First-principles data

Within PBEsol, CaAl2SiSn (space group P3m1, #156) (constrained to the SrAl2SiSn lattice) is found to have a density of states within about 0.2 eV of the Fermi energy of 0.217 states/eV per atom, an intraband plasma frequency ω_p (isotropic average) of 2.645 eV, a Drude plasma frequency for light polarized in the basal plane of 3.111 eV, an intraband plasma frequency ω_p (E ∥ c) of 1.279 eV, a mean ρ_0 × λ over crystal directions of 40.92 10⁻¹⁶ Ω m² and a bulk resistivity × MFP, basal plane of 30.66 10⁻¹⁶ Ω m².

Li2Hg2PSb (space group R3m, #160) (-0.5% strain applied along the [1-100] axis) was studied in HSE06, where its density of states within about 0.2 eV of the Fermi energy equals 0.033 states/eV per atom, its energy difference ΔE with respect to the unstrained lattice equals 0.107 meV/atom and its uniaxial stress σ (positive in tension) equals -0.313 GPa.

chalcopyrite copper aluminum telluride (biaxial ε_∥ = -1.5%, (100) plane) was studied in r²SCAN+D3(BJ)-ATM, where its energy difference ΔE with respect to the unstrained lattice equals 3.001 meV/atom and its mean in-plane stress σ_∥ (positive = tensile) equals -1.201 GPa.

La3LuAg4O4 (space group I4mm, #107) was studied in MACE-MPA-0 (machine-learned potential), where its average volume per atom equals 20.4 Å^3/atom.

Within HSE06, Cs2CaTe2 (space group Ibam) is found to have an E_form of -1.41 eV/atom.

Within GFN1-xTB (tight binding), Bi3SbSe2Te4 (space group R3m, #160) (-0.75% strain applied along the [1-100] axis) is found to have an energy difference ΔE with respect to the unstrained lattice of 0.234 meV/atom and a uniaxial stress σ (positive in tension) of -0.342 GPa.

Within r²SCAN+D3(BJ), TiPt2S3Se3 (space group Cm, #8) (biaxial ε_∥ = -0.75%, (001) plane) is found to have a minimum optical phonon frequency ω_min at the Γ point (imaginary modes negative) of 37.81 cm⁻¹.

defect chalcopyrite zinc selenogallate was studied in r2SCAN, where its average volume per atom equals 24.2 Å^3/atom.

As measured, RbYS2 (R-3m) has a band gap of 4.04 eV (doped, band edge in photoluminescence excitation). RbYS2 (space group P63/mmc, #194) (biaxial ε_∥ = +2.25%, (10-10) plane) was studied in GLLB-SC, where its theoretical band gap equals 4.57 eV.

Within r2SCAN, TiWCAs (space group P63mc, #186) is found to have an E_form of -0.58 eV/atom.

CdZnS2 (space group R3m, #160) (-1.6% strain applied along the [0001] axis) was studied in r2SCAN, where its strain averaged over the two transverse directions equals 0.507 %.

Ge5Si3 (space group Pm, #6) (biaxial ε_∥ = +1.2%, (001) plane) was studied in Hartree-Fock, where its theoretical lowest direct band-gap energy E_dir equals 5.838 eV.

BeZnSeTe (space group P3m1) (at 1.5 GPa) was studied in PBEsol (remark: without LO-TO splitting), where its top zone-centre optical mode equals 525 cm⁻¹.

Within r2SCAN, Pb3SnSe2Te2 (space group R3m, #160) is found to have an E_form of -0.52 eV/atom.

Within r2SCAN, LaSnSbS6 (space group P312, #149) is found to have an E_form of -0.85 eV/atom.

Within HSE06, MoAlB4 (space group P6/mmm) (-0.8% uniaxial strain along [1-100]) (remark: without LO-TO splitting) is found to have a top zone-centre optical mode of 910 cm⁻¹.